Computed values

DFT-PBEsol predicts that Cd substituting for In in In2GaAlO6 [P-6m2] (1 in 6) has a unit-cell parameter a of 3.301 Å, a cell length c of 12.00 Å, an average of the 6 shortest interatomic distances from the doping site of 2.265 Å and a volume change per atom of 0.620 %.
DFT-PBEsol predicts that ordered Ta0.2Nb0.8N [Amm2] has a unit-cell parameter a of 2.860 Å, a length of lattice vector b of 2.932 Å and a cell length c of 25.39 Å.
DFT-PBEsol predicts that Au4Pb2P3Sb [Cm] has a unit-cell parameter a of 11.61 Å, a length of lattice vector b of 3.373 Å, a cell length c of 11.64 Å, a theoretical density of 10.33 g/cm^3, a mean NN distance of 2.431 Å and a conventional unit cell angle β of 92.32 degrees.
As measured, TaN (P-6m2) has a = 2.934, c = 2.883 Å (powder XRD refinement). As measured, TaN (phase not stated) has a density of 13.8 g/cm³ (given as specific gravity). DFT-r2SCAN predicts that θ-tantalum nitride has a unit-cell parameter a of 2.940 Å, a cell length c of 2.889 Å, a theoretical density of 14.96 g/cm^3, a mean NN distance of 2.229 Å and a mean bond length at the Ta site for 6-fold coordination of 2.229 Å.
When HfSiO4 (hafnon, zircon type, I41/amd) is measured, the density is 6.976 g/cm³ (from X-ray cell). DFT-PBEsol predicts that HfSiO4 [Cmmm] has a unit-cell parameter a of 6.333 Å, a length of lattice vector b of 6.515 Å, a cell length c of 2.953 Å, a theoretical density of 7.376 g/cm^3, a mean NN distance of 1.848 Å and a smallest interatomic separation of 1.765 Å.
Experimentally, Sb2Te3 (tetradymite, R-3m) has a density of 6.44 g/cm³. DFT-PBEsol gives Sb2Te3 [Immm] a unit-cell parameter a of 4.351 Å, a length of lattice vector b of 6.224 Å, a cell length c of 22.60 Å, a theoretical density of 6.797 g/cm^3, a mean NN distance of 3.074 Å and a smallest interatomic separation of 3.033 Å.
DFT-PBEsol predicts that InN3Sc2 [Immm] has a unit-cell parameter a of 3.220 Å, a length of lattice vector b of 4.539 Å, a cell length c of 9.579 Å, a theoretical density of 5.853 g/cm^3, a mean NN distance of 2.225 Å and a smallest interatomic separation of 2.203 Å.
DFT-r2SCAN gives ordered Al0.75In0.25N [Cm] a unit-cell parameter a of 11.77 Å, a length of lattice vector b of 3.202 Å, a cell length c of 5.574 Å, a theoretical density of 4.501 g/cm^3, a mean NN distance of 1.917 Å and a conventional unit cell angle β of 117.8 degrees.